Calculated properties

| Crystal | Symmetry | System | Theory | Remark | Result | experimental value |
|---|---|---|---|---|---|---|
| triclinic Cu2Pb3GeAs6 | P1, #1 | - | optB86b-vdW | - | calculated band gap E_g 0.00 eV | - |
| HfZrCuZn | P4mm | - | PBEsol | - | B_0 127 GPa | - |
| tetragonal Ba-Zn-In-Sn compound BaZn2InSn | I-4m2, #119 | lattice parameters set to BaAu2InSn values | r²SCAN | - | average nearest-neighbor distance ⟨d_NN⟩ 2.897 Å; mean bond length between the Zn site and its 5 nearest neighbours 2.830 Å | - |
| tetragonal calcium silver gallium germanide (CaAgGa2Ge) | I4mm, #107 | - | MACE-MPA-0 (machine-learned potential) | - | formation energy -0.36 eV per atom | - |
| monoclinic gallium orthotantalate (GaTaO4) | C2/m, #12 | - | r²SCAN+D3(BJ) | doubtful: it includes the strain energy of another functional's geometry | formation energy -2.69 eV per atom | - |
| SrPb3O4 | Pm | - | rVV10 | doubtful: the cell and its end members may not have kept one structure | excess enthalpy over a mechanical mixture of Pbcm PbO and Pbcm SrO 14.77 meV/atom | - |
| tetragonal LaY3O4F4 | I4mm, #107 | - | r²SCAN | - | formation energy -4.18 eV per atom | - |
| Rh3Cu | P4/mmm | - | HSE06 | - | DOS within ~0.2 eV of E_F 0.636 states/eV per atom | - |
| tetragonal Sr-Mg-Cu compound Sr2MgCu | P4mm, #99 | - | r²SCAN | - | formation energy 0.07 eV per atom | - |
| tetragonal Pt-Au compound PtAu4 | I4/m, #87 | +0.75% (100) biaxial strain | r²SCAN | - | c 4.137 Å; ρ_calc 19.13 g/cm3; average nearest-neighbor distance ⟨d_NN⟩ 2.856 Å; minimum distance from Pt to its nearest neighbors 2.861 Å; maximum distance from Pt to its first-shell neighbors 2.908 Å; perpendicular strain ε_⊥ along the (100) normal -1.195 % | - |
| tetragonal lithium silver gallium selenide (LiAgGa2Se4) | I-4, #82 | - | r²SCAN+D3(BJ) | - | directionally averaged hole effective mass (harmonic mean) 0.491 m₀; highest phonon frequency at q = 0 for the cell used in the calculation 344.3 cm^-1 | - |
| tetragonal niobium vanadium carbide (Nb2VC3) | P4/mmm, #123 | - | r²SCAN+SOC | - | DOS within ~0.4 eV of E_F 0.465 states/eV per atom | - |
| tetragonal molybdenum(IV) oxide | - | - | optB88-vdW | - | magnetic moment per atom 0.65 μB/atom | - |
| tetragonal beryllium zinc cadmium sulfide (BeZnCd2S4) | P-42m, #111 | - | PBEsol | - | speed of sound (shear waves, polycrystal) 2.534 km/s; θ_D from elastic constants 310.2 K | - |
| Ga2AlP3 | P3m1 | on the lattice of Ga2AlAs3 | HSE06 | - | average nearest-neighbor distance ⟨d_NN⟩ 2.457 Å; mean bond length between the P site and its 4 nearest neighbours 2.461 Å | - |
| hexagonal yttrium disilicide (YSi2) | P6/mmm, #191 | +1.6% [0001] uniaxial strain, lateral dimensions fixed | MN12-SX | - | calculated band gap E_g 0.00 eV | unstrained YSi2 (phase not stated): band gap = 0 eV (metallic, no gap) |
| trigonal PtSi4C4Sn | P3m1, #156 | - | PBEsol | without LO-TO splitting | highest phonon wavenumber at q = 0 (without LO–TO splitting) 892 cm^-1 | - |
| rhombohedral rhodium aluminum sulfide (RhAl3S6) | R-3, #148 | +1.6% [0001] uniaxial strain, lateral dimensions fixed | PET-OMat-S (machine-learned potential) | - | total energy per atom referenced to zero strain 1.822 meV/atom; σ (uniaxial, tension positive) 1.909 GPa | - |
| orthorhombic Co-Ni compound CoNi7 | Cmmm, #65 | - | EAM (force field) | - | θ_D from elastic constants 456.9 K | - |
| hexagonal Sr-Ag compound SrAg5 | P6/mmm, #191 | -1.5% (11-20) biaxial strain | optB88-vdW | - | V/N 21.6 Å³/atom | unstrained SrAg5 (P6/mmm): volume = 21.29 Å³/atom (diffraction) |
| rhombohedral ordered In0.375Ga0.625P0.25As0.75 | R3m, #160 | +1.6% (0001) biaxial strain | r²SCAN | without LO-TO splitting | highest phonon wavenumber at q = 0 (without LO–TO splitting) 359 cm^-1 | - |
| tetragonal aluminium nitride (AlN) | P4_2/mnm, #136 | - | PBEsol | - | V/N 10.9 Å³/atom | AlN (P63mc): volume = 10.43 Å³/atom (diffraction) |
| rhombohedral Mg2PH | R-3m, #166 | - | TM | - | V/N 20.0 Å³/atom | - |
| weberite-type La3TaO7 | Cmcm, #63 | -3% uniaxial deformation along [010] | r²SCAN+SOC | - | V/N 14.7 Å³/atom | - |